Compound, Symmetry, Case, Method, Remark, Result, lab value
Mg24Ni7MnO32, #221, (100) surface, r2SCAN+U, -, surface formation energy 1.1 J/m2, -
Sc4Pd3In, #229, -, DFT (r2SCAN), -, magnetic moment 0.0 μB per atom, -
CaSc2Rh3, #123, -, DFT (r2SCAN), -, ΔEf -0.8 eV/atom, -
CuInS2, #33, -, hybrid DFT (HSE06), -, average volume per atom 22 Å³ per atom, CuInS2 (I-42d): volume = 21.04 Å³/atom (diffraction)
RbNi2In9, #191, (20-21) surface, RPBE, relaxed again to a volume 12% larger than its try's, energy of adsorption of CO (GGA-RPBE) -1.29 eV, -
C5H3NI2, #42, -, r2SCAN+rVV10, -, bulk modulus B0 12 GPa, -
M'-YTaO4, P2/c, -, DD-RSH-CAM with spin-orbit coupling, -, calculated band gap 6.9 eV, "optical gap = 5.1 eV (at an unstated temperature, from absorption and luminescence, on a powder)"
Fe5Ga3, #65, (221) surface, DFT (r2SCAN), -, r²SCAN adsorption energy of O -0.659 eV, -
Cu8In4Al4PTe15, #1, -, HSEsol, -, magnetic moment 0.0 μB per atom, -
monoclinic LaTaO4, #14, -, hybrid DFT (HSE06), -, calculated band gap 5.1 eV, -
Cs2Mg3SnP4, Cm, -, DFT (r2SCAN), -, magnetic moment 0.0 μB per atom, -
Ti7NbC8, #225, -, DFT (r2SCAN), -, calculated band gap 0.0 eV, -
Hf3Ru3SiAs2, P-62m, (21-31) surface, DFT (r2SCAN), -, surface formation energy 1.9 J/m2, -
NaScGe2O6 pyroxene, -, -, r2SCAN+rVV10, -, D_calc 4.19 g/cm^3; E_compound − E_competing phases -16 meV atom⁻¹; crystal binding energy relative to isolated atoms 5.50 eV/atom, -
Ba3SrRu2O9, #15, (110) surface, DFT (r2SCAN), perhaps lowered by a distortion, surface formation energy 1.0 J/m2, -
Ag2ZnSiTeS3, P1, -, r2SCAN+rVV10, -, ΔEf -0.5 eV/atom, -
spinel ZnIn2O4, Fd-3m, -, DD-r2SCANH with spin-orbit coupling, -, calculated band gap 3.9 eV, -
Pb7CdTi12O32, #8, (001) surface, r2SCAN+rVV10, -, surface formation energy 0.3 J/m2, -
TlGe3SbTe5, Cm, neutral Te vacancy, r2SCAN+rVV10, -, total magnetic moment change ΔM upon vacancy formation 0.00 Bohr magnetons, -
CaRuSi, #129, -, DFT (r2SCAN), -, G 48 GPa; Young's modulus 118 GPa, -
PbFCl-type ZrOS, -, -, DFT (r2SCAN), -, magnetic moment 0.0 μB per atom, -
wurtzite-derived Mg2SbN3, Cmc21, -, DFT (r2SCAN), -, ΔEf -0.5 eV/atom, -
Ca4Cu3Zn2P5, #194, -, r2SCAN+rVV10, -, calculated direct band gap 0.52 eV, -
Mg3MoN4, #31, -, hybrid DFT (HSE06), -, ΔEf -0.8 eV/atom, -